{"compound": "potassium tin arsenide KSn2As2", "space_group": "P6_3/mmc", "method": "DFT (r2SCAN)", "formation energy per atom [eV per atom]": -0.3}
{"compound": "KMnAs", "space_group": "P4/nmm", "method": "r2SCAN+rVV10", "D_calc [g/cc]": 3.86, "signed distance to the hull of all other phases (positive above) [meV atom⁻¹]": -152, "energy of cohesion [eV per atom]": 3.17}
{"compound": "CeNiGa", "space_group": "P-62m", "method": "DFT (r2SCAN)", "total magnetic moment per atom [μ_B/atom]": 0.0}
{"compound": "bismuth manganese selenide Bi2Mn4Se7", "space_group": "R3m", "method": "r2SCAN+rVV10", "total magnetic moment per atom [μ_B/atom]": 0.0}
{"compound": "calcium bismuth hydride Ca2BiH", "space_group": "P4/nmm", "method": "r2SCAN+rVV10", "D_calc [g/cc]": 5.15, "signed distance to the hull of all other phases (positive above) [meV atom⁻¹]": -20, "energy of cohesion [eV per atom]": 3.29}
{"compound": "Ba2Eu2OSb2", "space_group": "I4/mmm", "method": "DFT (PBE)", "maximum magnetic moment on an individual atom [μ_B]": 6.60, "saturation magnetization [T]": 0.72, "magnitude of the spin polarization at the Fermi level [%]": 76, "min(E_non-FM) − EFM [meV per magnetic atom]": 0.0}
{"compound": "CEuO3", "space_group": "R-3c", "method": "r2SCAN+rVV10", "total magnetic moment per atom [μ_B/atom]": 1.4}
{"compound": "cubic perovskite CsMgCl3", "space_group": "Pm-3m", "method": "r2SCAN0", "calculated minimum direct band gap [eV]": 7.09, "D_calc [g/cc]": 3.38, "signed distance to the hull of all other phases (positive above) [meV atom⁻¹]": 26, "observed": "CsMgCl3 (P63/mmc): band gap 8.5 eV; CsMgCl3 (hexagonal, CsNiCl3 type, P63/mmc): density 3.07 g/cm³ (single crystal, directly measured density)"}
{"compound": "D019 WIr3", "space_group": "P63/mmc", "method": "DFT (PBE)", "compression modulus [GPa]": 354}
{"compound": "intermetallic GdNiSn", "space_group": "Pnma", "method": "DFT (r2SCAN)", "G-modulus [GPa]": 43, "Young's modulus E [GPa]": 112}
{"compound": "AsOs3ReSi3", "space_group": "R3", "method": "r2SCAN+rVV10", "calculated band gap [eV]": 0.6}
{"compound": "Tl3SnF5", "space_group": "Cmcm", "method": "DFT (r2SCAN)", "formation energy per atom [eV per atom]": -2.1}
{"compound": "barium molybdenum oxide Ba2Mo5O10", "space_group": "P-1", "method": "r2SCAN+U", "D_calc [g/cc]": 5.65, "signed distance to the hull of all other phases (positive above) [meV atom⁻¹]": 63}
{"compound": "cesium platinum fluoride Cs2PtF6", "space_group": "P-3m1", "method": "DFT (r2SCAN)", "D_calc [g/cc]": 5.67, "signed distance to the hull of all other phases (positive above) [meV atom⁻¹]": -70, "energy of cohesion [eV per atom]": 3.77}
{"compound": "K2TiF6", "space_group": "P-3m1", "method": "PBE0", "formation energy per atom [eV per atom]": -3.4}
{"compound": "gadolinium nickel silicide Gd2NiSi2", "space_group": "C2/m", "method": "DFT (PBE)", "maximum magnetic moment on an individual atom [μ_B]": 7.13, "saturation magnetization [T]": 1.76, "magnitude of the spin polarization at the Fermi level [%]": 21, "min(E_non-FM) − EFM [meV per magnetic atom]": 1}